When tetragonal SrLi2SiTe4 [I-42m] (ε_biax = +1.6% in the (001) plane) is calculated with GGA-PBEsol (remark: without LO-TO splitting), the highest Γ-point phonon frequency is 346 cm⁻¹. When tetragonal MgCdS2 [I-42d] is calculated with r²SCAN (remark: without LO-TO splitting), the highest Γ-point phonon frequency is 352 cm⁻¹. When hexagonal PbZnSSe [P63mc] (at 1 GPa) is calculated with r²SCAN+rVV10 (remark: without LO-TO splitting), the highest Γ-point phonon frequency is 267 cm⁻¹. We ran PET-OMat-S (machine-learned potential) on rhombohedral BaCaCuGe [R3m] (remark: without LO-TO splitting) and found that its highest Γ-point phonon frequency is 182 cm⁻¹. We ran GGA-PBEsol on orthorhombic Ta2NbWRu2 [Cmmm] (ε_[001] = -1.5%, uniaxial) (remark: without LO-TO splitting) and found that its highest Γ-point phonon frequency is 242 cm⁻¹. We ran r²SCAN on orthorhombic NaYLuF7 [Amm2] (remark: without LO-TO splitting) and found that its highest Γ-point phonon frequency is 534 cm⁻¹. We ran BEEF-vdW on monoclinic ScTeBr [C2/m] (remark: without LO-TO splitting) and found that its highest Γ-point phonon frequency is 270 cm⁻¹. We ran GGA-PBEsol on hexagonal Y4C2SbP [P-6m2] (remark: without LO-TO splitting) and found that its highest Γ-point phonon frequency is 486 cm⁻¹. When orthorhombic NbVO5 [Pnma] is calculated with GGA-PBEsol (remark: without LO-TO splitting), the highest Γ-point phonon frequency is 1028 cm⁻¹. When tetragonal BeGaAlSe4 [I-4] (ε_biax = +0.8% in the (001) plane) is calculated with GGA-PBEsol (remark: without LO-TO splitting), the highest Γ-point phonon frequency is 491 cm⁻¹. We ran GGA-PBEsol on rhombohedral Sr2AgCu [R3m] (remark: without LO-TO splitting) and found that its highest Γ-point phonon frequency is 175 cm⁻¹. We ran SevenNet-0+D3(BJ) (machine-learned potential) on Ba2Sr2P2O [I4/mmm] (+2% biaxial strain in the (001) plane, other dimensions held) (remark: without LO-TO splitting) and found that its highest Γ-point phonon frequency is 271 cm⁻¹. When tetragonal IrCuGa4 [P4/mmm] is calculated with HSE (remark: without LO-TO splitting), the highest Γ-point phonon frequency is 212 cm⁻¹. We ran HSE06+D3 on SO2 [P21] (at 1.5 GPa) (remark: without LO-TO splitting) and found that its highest Γ-point phonon frequency is 1346 cm⁻¹. Experimentally, SO2 (Aea2) at ambient pressure has a highest zone-centre phonon of 1322 cm⁻¹ (infrared absorption). We ran GGA-PBEsol on trigonal NbVN2 [P3m1] (remark: without LO-TO splitting) and found that its highest Γ-point phonon frequency is 657 cm⁻¹. When Mn2RuSi [F-43m] is calculated with r²SCAN (remark: doubtful: the run may have ended in a false, metastable or unconverged electronic or spin state; without LO-TO splitting), the highest Γ-point phonon frequency is 303 cm⁻¹.